Simulation summary

tungsten monocarbide (WC) (P-6m2), isostructural with WC
functional: PBEsol
lattice parameter a: 2.899 Å
unit cell dimension c: 2.828 Å
experiment: a = 2.906, c = 2.837 Å (hexagonal WC, ceramic, X-ray diffraction)